Calculated properties

Q: What does rev-vdW-DF2 give for BN [Fmm2]?
A: The calculated minimum direct band gap is 4.482 eV.
When BN (hexagonal (layered), P63/mmc) is measured, the smallest direct gap is 6.42 eV (film, 300 K, photocurrent excitation spectroscopy).

Q: What does PW91 give for NaBr [Fm-3m] (on the lattice of AgBr)?
A: The calculated minimum direct band gap is 4.466 eV.
In experiments on unstrained NaBr (NaCl structure, Fm-3m), the band gap is 7.5 eV.

Task: estimate the PBE0 result for Mg2TiO4 [P-3m1].
Answer: calculated minimum direct band gap 6.819 eV

Task: estimate the PBE0@PBE result for ZnHg2Te3 [C2] ((001) in-plane biaxial strain of -1%).
Answer: calculated minimum direct band gap 1.922 eV

Q: What does PBE0@PBE give for MoWS3Se [Cm] (+4.5% shear deformation between [001] and [010])?
A: The calculated minimum direct band gap is 2.846 eV.

Q: What does GW (G0W0@PBE) give for B1 KF?
A: The calculated minimum direct band gap is 9.507 eV.
Experimentally, it has a band gap of 10.7 eV (rocksalt).

Task: estimate the r²SCAN0 result for Zr2PbBaO6 [Pmm2].
Answer: calculated minimum direct band gap 5.931 eV

Q: What does DFT-PBEsol give for MgZn2O3 [Cc]?
A: The calculated minimum direct band gap is 1.535 eV.
Experimentally, MgZn2O3 (alloy, P63mc) has a band gap of 3.99 eV (film, optical transmission).

Q: What does HSE06@PBE give for GeSi2N4 [P2_1/m]?
A: The calculated minimum direct band gap is 5.558 eV.

Task: estimate the DFT-PBEsol result for MgCaAsBr [Pmm2].
Answer: calculated minimum direct band gap 1.205 eV

Task: estimate the HSE06@PBE result for NbTaLi2O6 [R-3] ((0001) in-plane biaxial strain of +2%, no out-of-plane cell relaxation).
Answer: calculated minimum direct band gap 4.742 eV

Task: estimate the vdW-DF-cx result for AlGaIn2O6 [R3] (+0.75% shear deformation between [1-100] and [0001]).
Answer: calculated minimum direct band gap 1.901 eV

Q: What does HSE06@PBE give for WMo3S4Te4 [Pm]?
A: The calculated minimum direct band gap is 1.532 eV.

Q: What does HSE06@PBE give for PbSi5N8 [R-3m] ((0001) in-plane biaxial strain of +3%)?
A: The calculated minimum direct band gap is 2.125 eV.

Task: estimate the DFT (LDA) result for PbSnSSe [Pm] (-2.25% axial strain in the [010] direction).
Answer: calculated minimum direct band gap 0.624 eV

Task: estimate the GLLB-SC result for Zr3HfS8 [P1] (-2.4% axial strain in the [100] direction).
Answer: calculated minimum direct band gap 1.871 eV

Q: What does GLLB-SC give for FeSi-type RuSi?
A: The calculated minimum direct band gap is 0.425 eV.
Experimentally, RuSi (P213) has a band gap of 0.31 eV (activated resistivity).

Task: estimate the DFT-HSE06 result for hexagonal-diamond Ge.
Answer: calculated minimum direct band gap 0.296 eV

Q: What does DFT (LDA) give for Pb2MgTeO6 [Fm-3m]?
A: The calculated minimum direct band gap is 2.082 eV.

Task: estimate the DFT-PBEsol result for HfAl2BaO6 [R32].
Answer: calculated minimum direct band gap 3.191 eV

Q: What does GW (G0W0@PBE) give for CaTiO3 [P4mm]?
A: The calculated minimum direct band gap is 4.635 eV.
Experiment gives CaTiO3 (orthorhombic perovskite, Pnma) a smallest direct gap of 3.5 eV (Gamma-Gamma, approximate).

Task: estimate the PBE0 result for SnZnPb4Te6 [P-3m1].
Answer: calculated minimum direct band gap 1.391 eV

Q: What does DFT-r2SCAN give for ZnSiN2 [P3m1] (3 GPa)?
A: The calculated minimum direct band gap is 0.917 eV.

Task: estimate the DFT (LDA) result for TiZrO4 [P-4m2].
Answer: calculated minimum direct band gap 2.397 eV
Measurements on TiZrO4 (alloy, Pbcn) find a band gap of 3.65 eV (diffuse reflectance at room temperature).

Task: estimate the DFT-r2SCAN result for CuK2Sb [Cmcm] ((001) in-plane biaxial strain of +2%).
Answer: calculated minimum direct band gap 1.538 eV

Task: estimate the HSE06@PBE result for TaLaSn2O6 [C2/m].
Answer: calculated minimum direct band gap 3.017 eV

Task: estimate the DFT-r2SCAN result for Cd2PbSeTe2 [Imm2] (4 GPa).
Answer: calculated minimum direct band gap 1.534 eV

Q: What does HSE06@PBE give for SnSiO4 [P2] ((100) in-plane biaxial strain of -1.2%)?
A: The calculated minimum direct band gap is 3.989 eV.

Task: estimate the HSE03 result for BiLi3S3 [R3c] (15 GPa).
Answer: calculated minimum direct band gap 2.777 eV

Task: estimate the HSE06@PBE result for GeSi5 [P3m1] (at 2 GPa).
Answer: calculated minimum direct band gap 1.922 eV

Task: estimate the DFT-HSE06 result for NbAg3Se4 [P-43m].
Answer: calculated minimum direct band gap 2.554 eV

Task: estimate the TPSS result for a 2D form of BiAsS3 (at the lattice parameters of BiSbS3).
Answer: calculated minimum direct band gap 1.036 eV